DFT results

Calculations on 1T-SnSe2 with MS0 yield a theoretical electronic band gap of 0.97 eV. In the lab, it shows a band gap of 1.31 eV (indirect absorption edge at 5-300 K).